Computed values

Compound  Symmetry  System  Method  Remark  Result  observed
high tridymite (SiO2)  -  -2% biaxial strain in the (11-20) plane  PET-OMAD-S (machine-learned potential)  -  volume per atom 17 A^3/atom  unstrained SiO2 (P63/mmc): volume 15.23 Å³/atom (diffraction)
ZrTaCSi  R3m  -  DFT-r2SCAN  -  calculated density 8.619 g/cm³; mean nearest-neighbour distance 2.351 angstrom; unit-cell edge length a 3.238 angstrom; lattice constant c 19.88 angstrom; mean Zr-site bond distance (CN = 3) 2.297 angstrom  -
ordered AlP0.875As0.125  Cm  -  DFT-PBE  doubtful  electron effective mass 0.22 mₑ  -
ordered Fe3Sn0.5Si1.5Pb  P3m1  -  PET-OMat-S (machine-learned potential)  -  formation energy per atom 0.0 eV per atom  -
TaSiC2  P63mc  +3.6% biaxial strain in the (0001) plane  DFT-PBEsol  -  density of states within about 0.2 eV of the Fermi energy 0.337 states/eV per atom; average in-plane stress (tensile positive) 13.06 GPa  -
Li-Pd compound Li3Pd  I4/mmm  on the lattice of Li3In  DFT-PBEsol  -  elastic tensor component C44 13.83 GPa  -
rhombohedral CsGeCl3  R3m  +1.5% uniaxial strain along [1-100], other dimensions held  DFT-PBE  -  lowest zone-centre optic mode frequency (negative when imaginary) 23.35 cm-1  -
Bi2ScAlO6  P4/mmm  at 2 GPa  PW91  -  volume per atom 12 A^3/atom  -
Ce-Zn compound CeZn5  P6/mmm  +2.4% biaxial strain in the (11-20) plane  RPBE+D3  -  maximum local spin moment 0.718 Bohr magnetons  -
ordered Hf0.5Zr0.5O2  P-4m2  at 12 GPa  AM05  -  lowest zone-centre optic mode frequency (negative when imaginary) 132.6 cm-1  -
CuSnO2  P4mm  -  vdW-DF-cx  doubtful: it relaxed to a cell whose proportions differ from the given one's by over 8%  formation energy per atom -1.0 eV per atom  -
hexagonal WN  P-6m2  +1.6% biaxial strain in the (0001) plane  revPBE  -  density of states within about 0.2 eV of the Fermi energy 0.507 states/eV per atom; Fermi velocity averaged over the Fermi surface 7.024 10⁵ m/s  -
2H-Ge  -  -0.5% uniaxial strain along [11-20]  GFN1-xTB (tight binding)  without LO-TO splitting  ω_max(Γ) 234 cm-1  unstrained Ge (4-layer polytype, P63/mmc): highest zone-centre phonon 299 cm⁻¹ (powder, Raman)
NbWS4 (niobium tungsten sulfide)  Cm  -1.5% uniaxial strain along [010]  GFN1-xTB (tight binding)  -  volume per atom 16 A^3/atom  -
V2WMoS8  P-6m2  -0.75% biaxial strain in the (0001) plane  rev-vdW-DF2  -  lattice strain perpendicular to the (0001) planes 0.325 %  -
Ga3AsSb2  Imm2  -1.6% uniaxial strain along [100]  PET-OMAD-S (machine-learned potential)  -  lowest zone-centre optic mode frequency (negative when imaginary) 56.96 cm-1  -
ordered SnS0.5Se1.5  P-3m1  +2% uniaxial strain along [1-100]  PBE+D3(BJ)  -  volume per atom 25 A^3/atom  -
WSe2 (tungsten selenide)  -  two-dimensional (2D) nanosheet  DFT-r2SCAN  -  calculated minimum direct band gap 1.647 eV  -
Ni-Al compound Ni5Al3  Cmmm  -2% biaxial strain in the (001) plane  DFT-PBEsol  -  maximum first-shell Ni–neighbour separation r_max 2.842 angstrom; lattice strain perpendicular to the (001) planes 1.895 %  -
ordered AlP0.5Sb0.5  R3m  -3% uniaxial strain along [0001]  GLLB-SC  doubtful  electron effective mass 0.20 mₑ  -
SrZn2Ge2 (strontium zinc germanide)  I4/mmm  -  DFT-PBEsol  -  volume per atom 20 A^3/atom  -
Be-Ru-Pt compound Be2RuPt  P4/mmm  +3.6% shear strain between [100] and [001]  DFT-PBE  -  density of states within about 0.2 eV of the Fermi energy 0.622 states/eV per atom; Fermi velocity averaged over the Fermi surface 4.758 10⁵ m/s; elastic strain energy 4.469 meV per atom; tangential stress 3.596 GPa  -
millerite (NiS)  R3m  -  SCAN  -  density of states within about 0.2 eV of the Fermi energy 0.422 states/eV per atom  -
orthorhombic Cd2SnO4  -  -  MACE-MPA-0 (machine-learned potential)  -  VRH shear modulus G 43.94 GPa; E_Hill 119.0 GPa; Poisson's ratio νH in the Hill approximation 0.354; polycrystalline P-wave velocity 5.150 km/s; polycrystalline shear wave velocity 2.450 km/s; Debye temperature from elastic constants 347.1 K  -
S  P3121  -  RPBE  doubtful: it relaxed to a cell whose proportions differ from the given one's by over 8%  volume per atom 35 A^3/atom  S (Fddd): volume 26.15 Å³/atom (293 K, diffraction)
Ta3NbS10  P4mm  at 1 GPa  PW91  -  density of states within about 0.4 eV of the Fermi energy 0.437 states/eV per atom  -
ordered Ta0.25Nb0.75As0.5P0.5  Cm  -0.8% uniaxial strain along [010]  DFT-PBE  -  calculated energy gap 0.0 eV  -
LiMgBO3  C2/c  -  DFT (LDA)  -  electron effective mass 0.54 mₑ  -
HfZr2TiSi4  Pmm2  at 4 GPa  DFT (LDA)  -  density of states within about 0.2 eV of the Fermi energy 0.400 states/eV per atom  -
TlAl2P3 (thallium aluminum phosphide)  I-4m2  -  DFT-PBE  without LO-TO splitting  ω_max(Γ) 411 cm-1  -
YScAlN3 (yttrium scandium aluminum nitride)  Cm  -  PET-OMAD-S (machine-learned potential)  -  formation energy per atom -1.6 eV per atom  -
Zr-Cu-Pb compound Zr5CuPb3  P63/mcm  -0.5% biaxial strain in the (10-10) plane  DFT-PBE  -  lattice constant c 5.926 angstrom; calculated density 9.589 g/cm³; mean nearest-neighbour distance 2.857 angstrom; d_min(Pb–first shell) 2.986 angstrom; maximum first-shell Pb–neighbour separation r_max 3.709 angstrom; lattice strain perpendicular to the (10-10) planes 0.320 %  -